First-principles data

chromium phosphide Cr3P (space group I-42m), -3% biaxial strain in (110), no Poisson relaxation by PW91 → density of states N(E) averaged over approximately E_F ± 0.4 eV 0.938 states/eV per atom
palladium platinum cobalt oxide Pd2PtCo3O6 (space group C2/m) by r2SCAN → density of states N(E) averaged over approximately E_F ± 0.4 eV 0.158 states/eV per atom
WN (space group P63mc), started as P63mc by PBEsol+SOC → density of states N(E) averaged over approximately E_F ± 0.4 eV 0.385 states/eV per atom
TaPt3S2Se6 (space group Pm) by LDA (remark: doubtful) → density of states N(E) averaged over approximately E_F ± 0.4 eV 0.267 states/eV per atom
MnZn5O6 (space group P3m1) by LDA → density of states N(E) averaged over approximately E_F ± 0.4 eV 0.059 states/eV per atom, spin polarization P close to the Fermi level 62.80 %, largest local magnetic moment (spin contribution) 4.430 Bohr magnetons
Zr4Al3C6 (space group P63/mmc), at 5 GPa by vdW-DF-C09 → density of states N(E) averaged over approximately E_F ± 0.4 eV 0.096 states/eV per atom
SrEu intermetallic (space group Cmmm) by PBEsol+U → density of states N(E) averaged over approximately E_F ± 0.4 eV 1.132 states/eV per atom, largest local magnetic moment (spin contribution) 6.842 Bohr magnetons
T2-B2Mo5Si, +2.4% biaxial strain in (001), no Poisson relaxation by r2SCAN → density of states N(E) averaged over approximately E_F ± 0.4 eV 0.624 states/eV per atom, strain energy E_s 29.04 meV/atom, mean biaxial stress (tension positive) 14.36 GPa
FeNi2 intermetallic (space group Cmcm) by LAK → density of states N(E) averaged over approximately E_F ± 0.4 eV 0.595 states/eV per atom, spin polarization P close to the Fermi level -58.92 %, largest local magnetic moment (spin contribution) 3.158 Bohr magnetons
Cd3Sn5Se8 (space group Fmm2) by LAK (remark: doubtful) → density of states N(E) averaged over approximately E_F ± 0.4 eV 0.117 states/eV per atom
rhenium titanium molybdenum telluride ReTiMo2Te8 (space group Pmm2), shear strain of +3.38% between the [100] and [010] directions by optB86b-vdW → density of states N(E) averaged over approximately E_F ± 0.4 eV 0.609 states/eV per atom
ordered Hf0.5Zr0.5N (space group C2/m) by PBE → density of states N(E) averaged over approximately E_F ± 0.4 eV 0.317 states/eV per atom, E − E(C2/m order, 50% unlike pairs) -5.265 meV/atom
calcium manganese oxide CaMn4O8 (space group R-3m), (0001) biaxial strain, ε = +0.5% by PBE → density of states N(E) averaged over approximately E_F ± 0.4 eV 0.363 states/eV per atom, spin polarization P close to the Fermi level -98.41 %, largest local magnetic moment (spin contribution) 2.479 Bohr magnetons
high-temperature V3O5 (space group C2/c) by PBEsol → density of states N(E) averaged over approximately E_F ± 0.4 eV 0.639 states/eV per atom, spin polarization P close to the Fermi level 79.77 %, largest local magnetic moment (spin contribution) 1.667 Bohr magnetons; vs measured: V3O5 (P2/c): ordered moment = 0.67 μB (for V, 1.5 K, neutron powder diffraction)
SrLiSn (space group P63/mmc) by TPSS → density of states N(E) averaged over approximately E_F ± 0.4 eV 0.238 states/eV per atom
niobium tungsten tin selenide Nb2WSnSe8 (space group Imm2) by LAK (remark: doubtful) → density of states N(E) averaged over approximately E_F ± 0.4 eV 0.529 states/eV per atom